Calculated properties

formula, symmetry, case, functional, remark, result, experiment
AgCrSnSe4, Imma, -, PET-OMat-S (machine-learned potential), -, volume 24.4 Å³ per atom, -
Ni6InSb, P4/mmm, "neutral Ni vacancy (next to 8 Ni and 4 Sb), 32-atom cell", OFR2, "doubtful: the average over energy may be far from the value at the Fermi level itself, and can even change the other way", density of states within about 0.4 eV of the Fermi level 0.887 states/eV per atom, -
Li3TaO4, I-43m, "Zn atom occupying a Li lattice site (ZnLi), 1 in 12", GW (G₀W₀@r2SCAN), -, calculated widest gap near the Fermi level 3.755 eV; calculated gap between filled and empty levels 1.727 eV, "undoped Li3TaO4 (alloy, Fm-3m): band gap = 4.65 eV"
BaZn2InSn, -, "thin film exposing the (100) face, about 9 Å thick (on the ordered crystal's own axes), with Tl for the outermost In", DFT-PBEsol, doubtful, density of states within about 0.2 eV of the Fermi level 0.446 states/eV per atom, -
ScAg2Zn, Cmcm, -, DFT-r2SCAN, -, density of states within about 0.2 eV of the Fermi level 0.558 states/eV per atom, -
Ga3PAs2, Cc, "(010)-oriented surface, 11.8 Å film", PBEsol+D3(BJ), -, ionization potential 5.04 eV, -
RhPt4, -, "thin film exposing the (110) face, about 9 Å thick ({210} on the underlying cubic axes), with Co for the outermost Pt", HLE17, -, density of states within about 0.2 eV of the Fermi level 0.998 states/eV per atom; spin polarisation near the Fermi level -38.01 %; largest spin moment on one atom 2.171 μB, -
CrFe3Sb4, P-3m1, "(10-10) surface, 6.8 Å film", DFT-r2SCAN, -, density of states within about 0.2 eV of the Fermi level 0.680 states/eV per atom; spin polarisation near the Fermi level -10.02 %; largest spin moment on one atom 3.449 μB, -
EuZnSbF, P4/nmm, "(100)-oriented surface, 8.5 Å film", DFT-r2SCAN, -, largest spin moment on one atom 6.585 μB, -
Zr2PtPd, Pmn2_1, -, DFT-HSE06, -, energy of formation -1.03 eV per atom, -
BaSrPd2Ga2, P-3m1, "neutral missing Ga atom (VGa), 24-atom cell, from the pure elements", PET-OMAD-S (machine-learned potential), -, defect formation energy 1.27 eV, -
Mg3Zr4, P6_3/m, "neutral missing Mg atom (VMg), 28-atom cell", DFT-HSE06, -, density of states within about 0.4 eV of the Fermi level 0.702 states/eV per atom, -